Computed values

With optB88-vdW, we obtain for a 2D form of Ga₆TeSe₂S₃ (uniaxial Δa/a_0 = +1.6%, with a the shortest lattice vector) (remark: doubtful) an electron affinity of 4.22 eV.
Calculations on L12 FeNi₃ (Pm3̄m, #221) (-1% biaxial strain parallel to (001)) with EAM (force field) yield a volume of 11.0 Å³/atom. Measurements on unstrained FeNi3 (Pm-3m) find a volume of 11.14 Å³/atom (diffraction).
Calculations on a 2D form of vanadium disulfide (VS₂) (in the unit cell of TaS₂) with WC yield a lowest optical phonon at the zone centre (negative if imaginary) of 173.6 cm⁻¹.
Calculations on fluorite magnesium fluoride (under uniaxial strain of -3% in the [110] direction) with DFT-PBEsol yield a volume of 10.0 Å³/atom. As measured, unstrained MgF2 (P42/mnm) has a volume of 10.73 Å³/atom (diffraction).
Calculations on hcp gold (P6₃/mmc, #194) (+0.8% biaxial strain parallel to (112̄0)) with DFT (LDA) yield a mean Fermi velocity of 12.45 10⁵ m/s.
With DFT-PBE, we obtain for Pb2SSe (P21/m) (remark: doubtful) a mean electron mass of 0.14 m_e.
Calculations on Sr3NBi (Pm-3m) with DFT-PBEsol yield a volume of 27.8 Å³/atom.
Calculations on GeSiCSn (Pmm2, #25) with optB88-vdW yield a density of states within about 0.2 eV of the Fermi level of 0.329 states/eV per atom and a mean Fermi velocity of 7.457 10⁵ m/s.
With DFT-PBE, we obtain for a 2D form of Sn₃NbS₈ (isotropic in-plane strain of +1%) a density of states within about 0.2 eV of the Fermi level of 0.365 states/eV per atom, an energy relative to the unstrained cell of 1.850 meV/atom and a mean in-plane stress, positive in tension of 0.802 N/m.
Calculations on Pb2FeN2 (I4/mmm) with TPSS (remark: not the ground state) yield a calculated band gap of 0.00 eV.
Calculations on ordered Cd₀.₅Zn₀.₅F₂ (Cmmm, #65) (external pressure of 9 GPa) with DFT-PBEsol yield a volume of 12.4 Å³/atom.
Calculations on InGa2Al2Sb5 (R3m) with PET-OMat-S (machine-learned potential) yield a volume of 31.4 Å³/atom.
Calculations on zinc oxide (ZnO) with PBE+D3(BJ) yield a bulk modulus of 134 GPa. Measurements on ZnO (P63mc) find a bulk modulus of 142.6 GPa (wurtzite, x-ray diffraction under pressure).
With MS2, we obtain for Mg4HfTiO8 (P2221) (remark: doubtful) a mean electron mass of 5.15 m_e.
Calculations on Li2CdPb (Fm-3m) with MACE-MPA-0 (machine-learned potential) yield a volume of 20.5 Å³/atom. In experiments on it, the volume is 18.71 Å³/atom (diffraction).
With DFT-PBEsol, we obtain for fluorite-type PtAl2 (Fm-3m) (remark: without LO-TO splitting) a top optical phonon of 299 cm-1.
With DFT-PBE, we obtain for ordered Hg₀.₂Zn₀.₈S (R3m, #160) a hole mass (harmonic mean over directions) of 0.467 m_e.
Calculations on Sn₉Pb (C2, #5) (external pressure of 4 GPa) with PET-OMat-S (machine-learned potential) yield a volume of 26.8 Å³/atom.
Calculations on a sheet of CdO (on the lattice of SnO) with DFT-PBEsol yield an electron affinity of 5.00 eV.
Calculations on ordered Hf₀.₅Zr₀.₅Si (P2₁/c, #14) (under uniaxial strain of -1.5% in the [001] direction) with DFT-PBEsol yield a volume of 16.9 Å³/atom.
With DFT-PBEsol, we obtain for a sheet of InS (+3.2% uniaxial strain in its plane, at right angles to a shortest lattice vector, other dimensions held) a calculated band gap of 1.61 eV.
With SevenNet-l3i5 (machine-learned potential), we obtain for Sn₂Mg₃O₅ (I4/mmm, #139) (remark: doubtful: it relaxed to a cell whose proportions differ from the given one's by over 8%) a volume of 15.6 Å³/atom.
With GFN1-xTB (tight binding), we obtain for ordered Ge₀.₅Si₂.₅N₄ (Pm, #6) (under uniaxial strain of -1.6% in the [100] direction) a volume of 11.5 Å³/atom.
Calculations on NbTiO₄ (I4₁/a, #88) with SevenNet-0 (machine-learned potential) yield a lowest optical phonon at the zone centre (negative if imaginary) of 75.39 cm⁻¹.